Calculated properties

Calculations on AsCdPSn (space group R3m, no. 160) with PET-OMat-S (machine-learned potential) yield a volume per atom of 28.1 Å^3/atom.
With SevenNet-l3i5 (machine-learned potential), we obtain for InNTi<sub>2</sub> (space group P6<sub>3</sub>/mmc, no. 194) (at a pressure of 6 GPa) a volume per atom of 14.0 Å^3/atom.
Calculations on Pb<sub>2</sub>ZrTiO<sub>6</sub> (PZT 50/50) (space group P4mm, no. 99) (-1.2% equibiaxial strain in (001)) with PBEsol yield a volume per atom of 13.4 Å^3/atom.
Calculations on MoB<sub>2</sub> (molybdenum diboride) (space group P6<sub>3</sub>/mmc, no. 194) (+4.5% equibiaxial strain in (11-20)) with PBE yield a volume per atom of 10.2 Å^3/atom. When unstrained MoB2 (P6/mmm) is measured, the volume is 8.36 Å³/atom (diffraction).